Calculated properties

At the PBEsol level, TiGeO$_{4}$ (space group I4$_{1}$/amd) shows a bulk modulus B$_{0}$ of 219 GPa.
At the rSCAN level, the Y-Zr-Rh-Zn compound YZr$_{2}$Rh$_{4}$Zn (space group R-3m) shows a calculated E$_{gap}$ of 0.00 eV.
At the HSE06+D3(BJ) level, C10H12O8 (space group P-1) (remark: doubtful: the cell isn't fully relaxed) shows a calculated E$_{gap}$ of 4.65 eV.
According to HSE06, AlN (space group F-43m) (at 3 GPa) has a volume of 10.3 Å^3/atom. Measurements on AlN (P63mc) at ambient pressure find a volume of 10.43 Å³/atom (diffraction).
According to HSE06, the Ti-Co-Ag compound Ti$_{6}$CoAg (space group I4/mmm) has a single-crystal elastic constant C33 of 154.2 GPa, a single-crystal elastic constant C44 of 91.54 GPa, a polycrystalline Poisson's ratio ν (Hill average) of 0.318, a v$_{L}$ (polycrystal) of 6.010 km s⁻¹, a transverse sound velocity v$_{t}$ of the polycrystalline aggregate of 3.107 km s⁻¹ and a θ$_{D}$^el of 411.2 K.
At the HSE06 level, ordered Sn$_{0.5}$Si$_{0.5}$O$_{2}$ (space group F-43m) shows a volume of 22.1 Å^3/atom.
At the MACE-MPA-0 (machine-learned potential) level, Rb4ZnCdSiSn (space group Cm) shows a ΔE$_{f}$ of -0.06 eV atom⁻¹.
At the HSE06 level, KMg$_{4}$PAs$_{2}$ (space group P4/mmm) (at 3 GPa) shows a calculated E$_{gap}$ of 1.58 eV.
According to rVV10, C4H8N2O4 (space group C2/m) (at 6 GPa) has a volume of 7.8 Å^3/atom. When C4H8N2O4 (C2/m) at ambient pressure is measured, the volume is 9.35 Å³/atom (diffraction).
According to B3PW91, CuGaTeS (space group Cc) (-2% biaxial strain in the (001) plane) has a calculated E$_{g}$ (direct) of 2.002 eV.
According to PBEsol, TiW2CrN4 (space group P3m1) (P3m1 order with 14% unlike pairs) has a density of states N(E) averaged over approximately E$_{F}$ ± 0.4 eV of 0.509 states/eV per atom and a configurational energy relative to the ordered P3m1 structure containing 9% unlike pairs of -39.81 meV/atom.
At the PBEsol level, Rb$_{2}$AgLaCl$_{6}$ (rubidium silver lanthanum chloride) (space group Fm-3m) shows a mass per unit volume of 3.354 g cm⁻³, an average distance from each atom to its closest neighbor of 2.892 angstrom, a cell parameter a of 10.77 angstrom and an average nearest-neighbor distance at the 12-coordinate Rb site of 3.807 angstrom.